Computed values

| formula | symmetry | case | method | remark | result | measured |
|---|---|---|---|---|---|---|
| chalcopyrite silver aluminum ditelluride | - | Bi-on-Al substitution, 1 in 8 | DFT-HSE06 | - | substitution energy 1.82 eV | - |
| (100) monoclinic Ca$_{2}$AlF$_{8}$ surface | C2/m | 13.1 Å film | DFT-PBEsol | - | density of states within about 0.2 eV of the Fermi energy 1.016 states/eV per atom | - |
| trigonal Ba$_{2}$Zn$_{2}$O$_{2}$SeTe | P3m1 | As-on-Se substitution, 1 in 4 | DFT-r2SCAN | - | substitution energy 2.35 eV | - |
| trigonal In$_{2}$Se (diindium selenide) | P$\bar{3}$m1 | (10$\bar{1}$0)-oriented surface, 10.5 Å film | DFT-HSE06 | - | density of states within about 0.2 eV of the Fermi energy 0.151 states/eV per atom | - |
| RhPd$_{4}$Ni$_{4}$ | - | (100) surface slab, about 8 Å thick (on the ordered crystal's own axes) | DFT-HSE06 | doubtful | E$_{vac}$ − E$_{F}$ 4.49 eV | - |
| monoclinic ScRh$_{6}$Ga$_{5}$ | C2/m | neutral Rh vacancy (next to 6 Ga, 6 Rh and 2 Sc), 36-atom cell, from the pure elements | DFT-HSE06 | doubtful: it includes the strain energy of another functional's geometry | formation enthalpy 1.85 eV | - |
| rutile-type nickelous fluoride | - | O-on-F substitution, 1 in 16 | DFT-r2SCAN | doubtful: the run may have ended in a false, metastable or unconverged electronic or spin state | doped-site bond distance d$_{avg}$, averaged over the 3 nearest neighbours 1.870 Å | - |
| monoclinic VP$_{4}$ (vanadium tetraphosphide) | C2/m | (001)-oriented surface, 9.8 Å film | r²SCAN-L | - | E$_{vac}$ − E$_{F}$ 5.20 eV | - |
| hexagonal TiNbCSn | P$\bar{6}$m2 | neutral Sn vacancy (next to 6 Sn and 6 Ti), 32-atom cell, from the pure elements | vdW-DF-cx | doubtful: it includes the strain energy of another functional's geometry | formation enthalpy 2.17 eV | - |
| rhombohedral ordered Cs$_{0.5}$Rb$_{0.5}$ICl$_{6}$ | R$\bar{3}$m | - | SCAN | - | volume per atom 31.1 Å3/atom | - |
| triclinic AuCu$_{5}$Sn$_{4}$ | P1 | neutral Cu vacancy (next to 2 Au, 3 Cu and 5 Sn), 30-atom cell | DFT-r2SCAN | - | density of states within about 0.4 eV of the Fermi energy 0.323 states/eV per atom | - |
| monoclinic ordered Hf$_{0.5}$Zr$_{0.5}$Mo$_{2}$O$_{8}$ | C2/m | - | HSE06+D3(BJ) | doubtful: it includes the strain energy of another functional's geometry | formation energy referenced to the C2/m phases of ZrMo$_{2}$O$_{8}$ and HfMo$_{2}$O$_{8}$ 0.250 meV/atom | - |
| trigonal TiTa$_{4}$NbC$_{6}$ | P3m1 | neutral Ta vacancy (site 3 of 4), 48-atom cell | DFT-r2SCAN | - | density of states within about 0.4 eV of the Fermi energy 0.289 states/eV per atom | - |
| MgZrAuAg | F-43m | neutral Zr-on-Mg antisite, 32-atom cell, from the pure elements | OFR2 | doubtful: it includes the strain energy of another functional's geometry | formation enthalpy 0.96 eV | - |
| rutile-type silicon(IV) oxide | - | neutral Si vacancy, 24-atom cell | DFT-r2SCAN | doubtful: the moment doesn't fit the electron count, so bands are partly filled on this k-mesh | M$_{tot}$ per cell 3.876 μ_B; highest spin moment of any atom 0.518 μ_B | - |
| hexagonal Zr$_{3}$NbC$_{2}$N$_{2}$ | P$\bar{6}$m2 | W-on-Nb substitution, 1 in 4 | DFT-r2SCAN | - | substitution energy 1.13 eV | - |
| LiRuO3 | R-3c | - | DFT-PBEsol | - | C$_{33}$ 232.7 GPa; C$_{44}$ 96.05 GPa; VRH Poisson's ratio 0.291; longitudinal wave speed c$_{L}$ in a polycrystal 7.397 km s⁻¹; transverse wave speed c$_{T}$ in a polycrystalline solid 4.018 km s⁻¹; elastic-constant Debye temperature T$_{D}$ 629.3 K | - |
| Sr2NiCuSb2 | P-6m2 | Co substituting for Ni, 1 in 4 | DFT-PBEsol | doubtful | substitution energy 0.87 eV | - |
| Ru2Co2Cu4Al7Cd | I4mm | far pair | OFR2 | - | density of states within about 0.4 eV of the Fermi energy 0.328 states/eV per atom | - |
| rhombohedral Ga$_{4}$AlN$_{2}$As$_{3}$ | R3m | neutral N vacancy (next to 4 Ga), 30-atom cell | optB88-vdW | - | density of states within about 0.4 eV of the Fermi energy 0.193 states/eV per atom | - |
| orthorhombic ordered Ta$_{0.75}$Nb$_{0.25}$P | Imm2 | - | OFR2 | - | density of states within about 0.2 eV of the Fermi energy 0.164 states/eV per atom | - |
| monoclinic ordered CdSe$_{0.5}$Te$_{0.5}$ | Cm | In-on-Cd substitution (site 3 of 4), 1 in 16 | DFT-HSE06 | - | substitution energy 1.04 eV | - |
| (100) tetragonal SrRh$_{2}$Sn$_{2}$ surface | I4/mmm | 8.8 Å film | PET-OMAD-S (machine-learned potential) | - | γ$_{surf}$ 1.10 J m-2 | - |
| L12 AuCu3 | Pm-3m | W substituting for Au, 1 in 8 | DFT (LDA) | - | density of states within about 0.4 eV of the Fermi energy 0.381 states/eV per atom | - |
| orthorhombic ordered In$_{0.5}$Ga$_{0.5}$Se | Pmma | Tl-on-In substitution, 1 in 8 | vdW-DF-C09 | doubtful: it includes the strain energy of another functional's geometry | substitution energy 0.72 eV | - |
| BaHf3N4 | P63/mmc | Bi substituting for Hf (site 2 of 2), 1 in 18 | optPBE-vdW | - | density of states within about 0.4 eV of the Fermi energy 0.267 states/eV per atom | - |
| tetragonal BaAgSn | P4/nmm | - | DFT-r2SCAN | - | lattice parameter a 4.948 Å; length of lattice vector c 7.786 Å; density 6.341 g/cm^3; mean nearest-neighbour distance 3.089 Å; minimum nearest-neighbour distance 2.893 Å | - |
| monoclinic TlHfS$_{2}$F | P2$_{1}$/m | - | HSE12 | doubtful | m$_{e}$* 0.77 mₑ | - |
| stannite BeCu$_{2}$SnS$_{4}$ | - | P-on-S substitution, 1 in 16 | DFT-r2SCAN | - | lattice parameter a 5.225 Å; length of lattice vector c 10.76 Å; doped-site bond distance d$_{avg}$, averaged over the 4 nearest neighbours 2.262 Å; lattice volume change on a per-atom basis 0.228 % | - |
| cadmoselite (cadmium(II) selenide) | - | - | DFT-r2SCAN | - | bulk modulus K 52 GPa | bulk modulus = 53 GPa (wurtzite) |
| Sc3AlTe6 | R-3 | - | SCAN+rVV10 | - | harmonic mean of the directional hole effective masses 0.227 mₑ; formation energy referenced to the R$\bar{3}$ phases of Sc$_{2}$Te$_{3}$ and Al$_{2}$Te$_{3}$ 20.43 meV/atom | - |
| Ca$_{2}$VO$_{4}$ | - | (010) surface slab, about 14 Å thick (on the ordered crystal's own axes) | BEEF-vdW | - | highest spin moment of any atom 0.990 μ_B | - |